DFT results

Calculations on Ga2AlP3 (space group I-4m2) with MACE-MPA-0 (machine-learned potential) yield an average volume per atom of 20.8 Å³ per atom.

With MACE-MPA-0 (machine-learned potential), we obtain for MgZnO2 (space group P3m1) an average volume per atom of 12.3 Å³ per atom.

With MACE-MPA-0+D3(BJ) (machine-learned potential), we obtain for cadmium indium sulfide (space group I-4) an average volume per atom of 25.5 Å³ per atom. Measurements on CdIn2S4 (Fd-3m) find a volume of 22.48 Å³/atom (diffraction).

With DFT-PBE, we obtain for LiAg2Cd (space group Fm-3m) an average volume per atom of 18.1 Å³ per atom.

With DFT-PBEsol, we obtain for Al₂Ga₄P₃As₃ (space group P1) an average volume per atom of 21.4 Å³ per atom.

With MACE-MPA-0 (machine-learned potential), we obtain for CrB-type nickel monoboride an average volume per atom of 7.9 Å³ per atom. In the lab, NiB (Cmcm) shows a volume of 8.02 Å³/atom (diffraction).

With PBE+D2, we obtain for O1-NiO2 (space group P-3m1) an average volume per atom of 9.8 Å³ per atom.

With r2SCAN+D3(BJ)-ATM, we obtain for Zr₂IrAuSn₂ (space group R3m) an average volume per atom of 21.8 Å³ per atom.

Calculations on Cu2CoO3 (space group Pmmn) with DFT-PBE (remark: not the ground state) yield an average volume per atom of 11.1 Å³ per atom. Experiment gives it a volume of 9.98 Å³/atom (diffraction).

Calculations on K₂TaNbO₆ (space group Fm-3m) with DFT-PBE yield an average volume per atom of 13.1 Å³ per atom.

Calculations on silica (space group Cc) with DFT-PBE yield an average volume per atom of 15.7 Å³ per atom. Measurements on SiO2 (Cc) find a volume of 14.65 Å³/atom (diffraction).

Calculations on zinc-blende gallium nitride with DFT (LDA) yield an average volume per atom of 11.2 Å³ per atom. In experiments on GaN (P63mc), the volume is 11.52 Å³/atom (diffraction).

With DFT (LDA), we obtain for 3R-molybdenum ditelluride an average volume per atom of 24.9 Å³ per atom. In the lab, MoTe2 (P63/mmc) shows a volume of 24.96 Å³/atom (diffraction).

Calculations on MgO (space group Fm-3m) with DFT-PBEsol yield an average volume per atom of 9.3 Å³ per atom. Experimentally, it has a volume of 9.35 Å³/atom (300 K, diffraction).

Calculations on Sr2TiNbO6 (space group I4/m) with DFT-PBE yield an average volume per atom of 12.8 Å³ per atom.

Calculations on Ta₅WC₆ (space group Cmmm) with DFT-PBE yield an average volume per atom of 11.1 Å³ per atom.

With DFT-PBE, we obtain for B3 beryllium sulfide an average volume per atom of 14.6 Å³ per atom.

Calculations on Nb2Al5Ga (space group C222) with MACE-MPA-0 (machine-learned potential) yield an average volume per atom of 15.5 Å³ per atom.

With DFT-PBEsol, we obtain for ordered Ta₀.₅Nb₀.₅N (space group P321) an average volume per atom of 11.2 Å³ per atom.

Calculations on AsSbS₃ (space group C2/m) with r2SCAN+D3(BJ) yield an average volume per atom of 23.8 Å³ per atom.

Calculations on gallium phosphate (space group C222₁) with PET-MAD-S 1.6 (machine-learned potential) yield an average volume per atom of 13.8 Å³ per atom. Measurements on it find a volume of 13.89 Å³/atom (diffraction).

With DFT-PBE, we obtain for ordered Sc₀.₅Al₀.₅N (space group Pmn2₁) an average volume per atom of 12.2 Å³ per atom.

Calculations on SnSiO4 (space group C2221) with DFT-PBEsol yield an average volume per atom of 16.2 Å³ per atom.

With DFT-PBE, we obtain for Fe₄Co (space group I4/m) an average volume per atom of 11.6 Å³ per atom.

Calculations on AlIn₂GaAs₄ (space group P-42m) with DFT-PBEsol yield an average volume per atom of 25.4 Å³ per atom.

Calculations on HfMoZrTi₂N₅ (space group Cm) with DFT-PBEsol yield an average volume per atom of 10.4 Å³ per atom.

Calculations on ordered ZnSe₀.₅Te₀.₅ (space group R3m) with DFT-PBE yield an average volume per atom of 26.5 Å³ per atom.

Calculations on Ti₂BC (space group P2₁/m) with DFT-PBEsol yield an average volume per atom of 10.3 Å³ per atom.

Calculations on Bi4Sb4SeS5Te6 (space group Pm) with PET-OMAD-S+D3(BJ) (machine-learned potential) yield an average volume per atom of 26.9 Å³ per atom.

Calculations on BaAg₂O₂ (space group I4₁/amd) with MACE-MPA-0 (machine-learned potential) yield an average volume per atom of 19.7 Å³ per atom.

With DFT-PBE, we obtain for HfSnSO₃ (space group Cm) an average volume per atom of 14.9 Å³ per atom.

With SevenNet-0 (machine-learned potential), we obtain for Li4Na3AgS4 (space group P-43m) an average volume per atom of 19.6 Å³ per atom.